{"compound": "CrFe4Co", "space_group": "P4/mmm", "method": "r²SCAN", "bulk modulus [GPa]": 173}
{"compound": "MgCuIn4", "space_group": "I4/mcm, no. 140", "method": "r²SCAN", "bulk modulus [GPa]": 55}
{"compound": "CuAl2(P2O7)2", "space_group": "P21/c", "method": "r²SCAN", "bulk modulus [GPa]": 79}
{"compound": "B2 LaMg", "method": "r²SCAN", "bulk modulus [GPa]": 34}
{"compound": "RuPdGa2", "space_group": "P4/mmm, no. 123", "method": "r²SCAN", "bulk modulus [GPa]": 190}
{"compound": "ScMg5", "space_group": "Cmmm, no. 65", "method": "r²SCAN", "bulk modulus [GPa]": 43}
{"compound": "Zr6IrSn2", "space_group": "P-62m, no. 189", "method": "r²SCAN", "bulk modulus [GPa]": 119}
{"compound": "Sc2HfIr3", "space_group": "P4/mmm", "method": "r²SCAN", "bulk modulus [GPa]": 181}
{"compound": "FeGe", "space_group": "C2/m", "method": "r²SCAN", "bulk modulus [GPa]": 109, "expt.": "FeGe (cubic B20, P213): bulk modulus = 135 GPa (230 K, high-pressure synchrotron powder diffraction)"}
{"compound": "TiCoGe", "space_group": "P-62m", "method": "r²SCAN", "bulk modulus [GPa]": 170}
{"compound": "iron(II) pyroborate", "space_group": "P-1, no. 2", "method": "r²SCAN+U", "bulk modulus [GPa]": 130}
{"compound": "La6Mg5Sn", "space_group": "Cmmm, no. 65", "method": "r²SCAN", "bulk modulus [GPa]": 37}
{"compound": "Y8Ge3Se4S", "space_group": "R-3m", "method": "r²SCAN", "bulk modulus [GPa]": 76}
{"compound": "Pt5ZnAs", "space_group": "P4/mmm, no. 123", "method": "r²SCAN", "bulk modulus [GPa]": 215}
{"compound": "CuAs2", "space_group": "P21/c", "method": "r²SCAN", "bulk modulus [GPa]": 76}
{"compound": "MnAgAu4Al2", "space_group": "R-3m, no. 166", "method": "r²SCAN", "bulk modulus [GPa]": 131}
{"compound": "Pd9Au2Sn", "space_group": "P4/mmm, no. 123", "method": "r²SCAN", "bulk modulus [GPa]": 174}
{"compound": "YFeAl2", "space_group": "Cmcm, no. 63", "method": "r²SCAN", "bulk modulus [GPa]": 86}
{"compound": "C-type indium metaphosphate", "method": "r²SCAN", "bulk modulus [GPa]": 51}
{"compound": "Ba13Ca2", "space_group": "P-1, no. 2", "method": "r²SCAN", "bulk modulus [GPa]": 9}
{"compound": "Zr3RuIr2Ga3", "space_group": "P-62m, no. 189", "method": "r²SCAN", "bulk modulus [GPa]": 176}
{"compound": "BaSr4Pt", "space_group": "C2/c, no. 15", "method": "r²SCAN", "bulk modulus [GPa]": 13}
{"compound": "CeCoAl", "space_group": "C2/m", "method": "r²SCAN", "bulk modulus [GPa]": 88}
{"compound": "ZrPt2Au", "space_group": "I4/mmm, no. 139", "method": "r²SCAN", "bulk modulus [GPa]": 213}